- Bi3Se4 [R-3m]: GFN1-xTB (tight binding) (remark: doubtful: it relaxed to a cell whose proportions differ from the given one's by over 8%) volume per atom 25.8 Å3/atom; vs experiment: volume 29.67 Å³/atom (diffraction)